Calculated properties

Q: What does SCAN give for indium nitride (InN)?
A: The formation energy is -0.07 eV per atom.
Experiment gives InN (P63mc) a formation enthalpy of -4.8 kcal/mol (298 K).

Q: What does B3LYP give for osmium sesquisilicide (Os2Si3) (Pbcn, No. 60)?
A: The lattice constant a is 11.306 Å, the lattice constant b is 9.014 Å and the lattice constant c is 5.651 Å.
Experiment gives it a = 11.094, b = 8.927, c = 5.551 Å (diffraction, on the paper's own axes).

Task: estimate the r2SCAN0 result for diantimony tetroxide (SbO2) (Pna21, No. 33).
Answer: formation energy -1.48 eV per atom
Experimentally, SbO2 (Pna21) has a formation enthalpy of -907.5 kJ/mol for Sb2O4 (cervantite, 298.15 K).

Task: estimate the MS2 result for calcite-type gallium borate (R-3c, No. 167).
Answer: lattice constant a 4.577 Å and lattice constant c 14.220 Å
Measurements on GaBO3 (R-3c) find a = 4.566, c = 14.176 Å (single crystal, 100 K, single-crystal X-ray diffraction).

Q: What does vdW-DF3-opt2 give for Ti2InC (P63/mmc)?
A: The bulk modulus is 136 GPa.
In the lab, it shows a bulk modulus of 148 GPa (211 MAX phase, hexagonal, powder, 300 K, high-pressure synchrotron XRD in DAC).

Task: estimate the B3LYP result for cadmium antimonide (CdSb) (Pbca, No. 61).
Answer: calculated least direct gap 0.95 eV

Task: estimate the DFT (r2SCAN) result for PbVO3Cl (Pnma).
Answer: lattice constant a 10.188 Å and lattice constant c 7.184 Å
In the lab, it shows a = 10.058, b = 5.289, c = 7.187 Å (single crystal, 298 K, single-crystal X-ray diffraction, on the paper's own axes).

Q: What does MS2 give for penroseite (nickel diselenide)?
A: The volume is 18.0 Å³ per atom.
When NiSe2 (Pa-3) is measured, the volume is 17.65 Å³/atom (diffraction).